Q: What does r²SCAN give for Hg3O(SO4) [Cm, #8]?
A: The net moment is 0.00 μB/atom.

Task: estimate the r²SCAN+rVV10 result for BaHgSe2 [C2/m, #12].
Answer: net moment 0.00 μB/atom

Task: estimate the r²SCAN+rVV10 result for Cs3Co4Se4Cl2 [I4/mmm] (remark: the magnetic order is undecided).
Answer: net moment 0.00 μB/atom

Q: What does r²SCAN give for MnNiAl2 [I4/mmm, #139]?
A: The net moment is 0.00 μB/atom.
In the lab, Ni0.5Mn0.5Al (alloy, Pm-3m) shows a saturation moment per atom of 0.385 μB (4 K, vibrating sample magnetometry).

Task: estimate the r²SCAN result for Ni2VSi [Fm-3m] (remark: the magnetic order is undecided).
Answer: net moment 0.00 μB/atom

Q: What does r²SCAN give for IrVO4 [Pc, #7]?
A: The net moment is 0.00 μB/atom.

Task: estimate the r²SCAN+U result for K4V7SbO20 [Pc, #7] (remark: the magnetic order is undecided).
Answer: net moment 0.12 μB/atom

Task: estimate the r²SCAN result for BaEuBe2Si2 [P-3m1, #164].
Answer: net moment 0.00 μB/atom

Task: estimate the GGA-PBEsol result for La4Ga9Ge [Amm2, #38].
Answer: net moment 0.00 μB/atom

Q: What does GGA-PBE give for Be2B3 [R-3m, #166]?
A: The net moment is 0.00 μB/atom.

Q: What does GGA-PBE give for CaYAlO4 [I4mm, #107]?
A: The net moment is 0.00 μB/atom.

Q: What does r²SCAN give for CsK2Cd3P3 [P6_3/mcm, #193]?
A: The net moment is 0.00 μB/atom.

Q: What does r²SCAN+rVV10 give for NaMgAs [P4/nmm, #129]?
A: The net moment is 0.00 μB/atom.

Task: estimate the r²SCAN result for Ag2PbGeS4 [Ama2, #40].
Answer: net moment 0.00 μB/atom

Q: What does r²SCAN give for BeB2C2 [Pnma, #62]?
A: The net moment is 0.00 μB/atom.

Task: estimate the r²SCAN+rVV10 result for HgIF [P4/nmm, #129].
Answer: net moment 0.00 μB/atom